First-principles data

InAl3P3Sb (R3m, #160) / PBEsol+SOC / calculated maximum bandgap in the neighbourhood of the Fermi energy: 0.251 eV / calculated energy of the lowest unoccupied state relative to the highest occupied state: 0.251 eV
Ba3Mg2Cu2Sb4 (P-3m1), Rb substituting for Ba (12-fold site), 1 in 12 / HSE06 / calculated maximum bandgap in the neighbourhood of the Fermi energy: 0.636 eV / calculated energy of the lowest unoccupied state relative to the highest occupied state: 0.000 eV
CaLa2Se4 (P2/m, #10) / TASK / calculated maximum bandgap in the neighbourhood of the Fermi energy: 2.529 eV / calculated energy of the lowest unoccupied state relative to the highest occupied state: 2.529 eV
MgTiSiO5 (P1, #1), Cu_Mg defect (site 2 of 2), 1 out of 4 / r2SCAN (remark: doubtful) / calculated maximum bandgap in the neighbourhood of the Fermi energy: 1.645 eV
Sc3InAl2N6 (Pm, #6), Mg_Sc defect (site 2 of 3), 1 out of 12 / HSE06 / calculated maximum bandgap in the neighbourhood of the Fermi energy: 2.422 eV / calculated energy of the lowest unoccupied state relative to the highest occupied state: 0.000 eV
In3Ga2P5 (C2, #5), Ga_P^{×} defect (site 3 of 3), 30-site supercell / PBEsol / calculated maximum bandgap in the neighbourhood of the Fermi energy: 0.652 eV / calculated energy of the lowest unoccupied state relative to the highest occupied state: 0.000 eV
Ag2CdSiS4 (Pmn2_1, #31) / HSE06 / calculated maximum bandgap in the neighbourhood of the Fermi energy: 2.236 eV / calculated energy of the lowest unoccupied state relative to the highest occupied state: 2.236 eV [expt.: band gap 2.56 eV (powder, diffuse reflectance)]
cinnabar CdTe (P3_121, #152), Sc_Cd defect, 1 out of 12 / HSE06 / calculated maximum bandgap in the neighbourhood of the Fermi energy: 1.206 eV [expt.: undoped CdTe (F-43m): band gap 1.56 eV (bulk)]
NbSeBr3 (P2/c, #13), Va_Br^{×} defect (site 3 of 3), 40-site supercell / rVV10 / calculated maximum bandgap in the neighbourhood of the Fermi energy: 0.553 eV / calculated energy of the lowest unoccupied state relative to the highest occupied state: 0.094 eV
CsAgTeS3 (P21/c), Se substituting for S (site 3 of 3), 1 in 12 / PBEsol+D3(BJ) / calculated maximum bandgap in the neighbourhood of the Fermi energy: 1.680 eV / calculated energy of the lowest unoccupied state relative to the highest occupied state: 1.680 eV [expt.: undoped CsAgTeS3 (β-KAgTeS3 type): band gap 2.4 eV]
Be2H4BNO3F2 (R3, #146), B_Be^{×} defect (site 1 of 2), 52-site supercell / BEEF-vdW / calculated maximum bandgap in the neighbourhood of the Fermi energy: 6.449 eV / calculated energy of the lowest unoccupied state relative to the highest occupied state: 0.000 eV [expt.: undoped Be2H4BNO3F2 (R32): optical gap 8.12 eV (UV absorption edge)]
BiTlF6 (R-3, #148), Pb_Bi defect, 1 out of 4 / DD-RSH-CAM (remark: doubtful) / calculated maximum bandgap in the neighbourhood of the Fermi energy: 2.864 eV
Sn2Ge3SeTe4 (Cm, #8) / HSE06 / calculated maximum bandgap in the neighbourhood of the Fermi energy: 0.542 eV / calculated energy of the lowest unoccupied state relative to the highest occupied state: 0.542 eV
CaCu2O4 (I4_1/a, #88) / HSE06 / calculated maximum bandgap in the neighbourhood of the Fermi energy: 2.186 eV / calculated energy of the lowest unoccupied state relative to the highest occupied state: 2.186 eV
In2Ga5Sb7 (R3m, #160) / HSE06 / calculated maximum bandgap in the neighbourhood of the Fermi energy: 0.254 eV / calculated energy of the lowest unoccupied state relative to the highest occupied state: 0.254 eV
CuAlSTe (Cc, #9), Bi_Te defect, 1 out of 8 / r2SCANh / calculated maximum bandgap in the neighbourhood of the Fermi energy: 1.309 eV / calculated energy of the lowest unoccupied state relative to the highest occupied state: 0.872 eV / net magnetic moment of the simulation cell (spin only): 1 Bohr magnetons / largest on-site spin moment: 0.229 Bohr magnetons
Sr2CuP2O8 (C2/m, #12), Va_O^{×} defect (site 1 of 3), 26-site supercell / HSEsol (remark: not the ground state; doubtful) / calculated maximum bandgap in the neighbourhood of the Fermi energy: 2.060 eV
In5Ga2P7 (R3m, #160) / HSE06 / calculated maximum bandgap in the neighbourhood of the Fermi energy: 1.414 eV / calculated energy of the lowest unoccupied state relative to the highest occupied state: 1.414 eV
BaO2 (Cmce), S substituting for O (site 1 of 2), 1 in 16 / HSE06 / calculated maximum bandgap in the neighbourhood of the Fermi energy: 4.149 eV / calculated energy of the lowest unoccupied state relative to the highest occupied state: 4.149 eV
SnGe3O8 (Pmmm, #47), P_O defect (site 3 of 4), 1 out of 32 / HSE06 / calculated maximum bandgap in the neighbourhood of the Fermi energy: 1.224 eV / calculated energy of the lowest unoccupied state relative to the highest occupied state: 0.000 eV
Sn4GeTe5 (C2/m, #12), O_i^{×} defect, 30-site supercell / PBEsol / calculated maximum bandgap in the neighbourhood of the Fermi energy: 0.249 eV / calculated energy of the lowest unoccupied state relative to the highest occupied state: 0.000 eV
CsRbNa2S2 (P4mm, #99), Li_Na defect, 1 out of 8 / HSE06 / calculated maximum bandgap in the neighbourhood of the Fermi energy: 3.385 eV / calculated energy of the lowest unoccupied state relative to the highest occupied state: 3.385 eV
chalcopyrite ZnSiAs2, Nb_Zn defect, with 6.25% niobium / HISS (remark: doubtful) / calculated maximum bandgap in the neighbourhood of the Fermi energy: 0.799 eV [expt.: undoped ZnSiAs2 (chalcopyrite, I-42d): band gap 1.7 eV (300 K, direct)]
FrAg3S2 (P-3m1, #164), Ag_i^{×} defect, 36-site supercell / RS-DDH / calculated maximum bandgap in the neighbourhood of the Fermi energy: 1.294 eV / calculated energy of the lowest unoccupied state relative to the highest occupied state: 0.795 eV / net magnetic moment of the simulation cell (spin only): 1 Bohr magnetons / largest on-site spin moment: 0.229 Bohr magnetons
InAl6P7 (I-4m2, #119), Va_P^{×} defect (site 3 of 4), 28-site supercell / r2SCAN / calculated maximum bandgap in the neighbourhood of the Fermi energy: 1.040 eV / calculated energy of the lowest unoccupied state relative to the highest occupied state: 0.000 eV
MgCd5S6 (R3) / RS-DDH / calculated maximum bandgap in the neighbourhood of the Fermi energy: 2.869 eV / calculated energy of the lowest unoccupied state relative to the highest occupied state: 2.869 eV
akimotoite (MgSiO3) / DD-PBE0 / calculated maximum bandgap in the neighbourhood of the Fermi energy: 9.845 eV / calculated energy of the lowest unoccupied state relative to the highest occupied state: 9.845 eV [expt.: MgSiO3 (enstatite, Pbca): band gap 8.8 eV (300 K, normal-incidence specular reflectance)]
CdHg3Zn4Te8 (Pmm2, #25), In_Hg defect (site 2 of 2), 1 out of 6 / r2SCAN / calculated maximum bandgap in the neighbourhood of the Fermi energy: 0.551 eV / calculated energy of the lowest unoccupied state relative to the highest occupied state: 0.000 eV
wolframite-type MgWO4, Te_W defect, 1 out of 4 / PBE0@PBE / calculated maximum bandgap in the neighbourhood of the Fermi energy: 5.591 eV / calculated energy of the lowest unoccupied state relative to the highest occupied state: 5.591 eV [expt.: undoped MgWO4 (P2/c): band gap 4.95 eV (77 K, excitation threshold of thermally stimulated luminescence)]
LiAgCl2 (P-4m2), S substituting for Cl, 1 in 16 / r2SCAN+D4 / calculated maximum bandgap in the neighbourhood of the Fermi energy: 2.100 eV / calculated energy of the lowest unoccupied state relative to the highest occupied state: 0.699 eV
FeGa3 (P42/mnm) / PBE0 / calculated maximum bandgap in the neighbourhood of the Fermi energy: 1.603 eV / calculated energy of the lowest unoccupied state relative to the highest occupied state: 1.603 eV
AgCd2InS4 (I-42m), Ti substituting for In, 1 in 5 / LDA (remark: doubtful: the moment doesn't fit the electron count, so bands are partly filled on this k-mesh) / calculated maximum bandgap in the neighbourhood of the Fermi energy: 0.650 eV / calculated energy of the lowest unoccupied state relative to the highest occupied state: 0.000 eV